Calculated properties

Compound; Space group; Method; Theoretical band gap E_g [eV]; measured
4H-BaRuO3; P63/mmc; DFT-HSE06; 0.53; -
La3YN4; P2/c; DFT-HSE06; 0.86; -
Gd2MoO6; I4_1/acd; DFT-HSE06; 3.74; Gd2MoO6 (C2/c): band gap = 3.28 eV (powder, absorption edge from reflection spectrum)
thortveitite-type Zn2V2O7; -; GW (G0W0@r2SCAN); 3.80; -
HfZrGe2O8; I-4m2; DFT-HSE06; 6.29; -
C14H8MnN8; C2/c; DFT-HSE06; 3.18; -
AlNbO4; I41md; DFT-HSE06; 3.67; -
BNH3F3; Pbca; DFT-HSE06; 10.09; -
Ag2Sc2PuS6; C2/m; DFT-HSE06; 1.50; -
AgSbSe2; C2/c; r2SCAN+rVV10; 0.99; AgSbSe2 (Fm-3m): band gap = 0.58 eV (298 K)
Ni5Pt; Cm; DFT-HSE06; 0.00; -
Eu(BH4)3; Fm-3c; DFT-HSE06; 2.63; -
pure-silica chabazite (SiO2); -; DFT-r2SCAN; 6.58; SiO2 (α-quartz, P3121): band gap = 8.9 eV
Eu2IrH6; Fm-3m; DFT-r2SCAN; 0.00; -
Na4MoO2N2; P-1; DFT-HSE06; 3.49; -
Rb3Cu2PuCl9; C2/m; DFT-HSE06; 0.00; -
CdV2O4; I4_1/a; DFT-HSE06; 2.79; -
Rb2Li2NpSe4; C2/m; DFT-HSE06; 2.30; -
Ba8Pd5Ag; I-4; DFT-r2SCAN; 0.00; -
P5N5Br10; P-1; DFT-HSE06; 4.59; -
C9H7NO; P2_1/c; r2SCAN+rVV10; 3.00; -
CsK2TaPo4; I-42m; DFT-HSE06; 1.56; -
GeSe2; Fdd2; GW (G0W0@r2SCAN); 2.92; GeSe2 (amorphous): optical gap = 2.2 eV (optical absorption)
Ni3Pd2Pt; P-1; DFT-r2SCAN; 0.00; -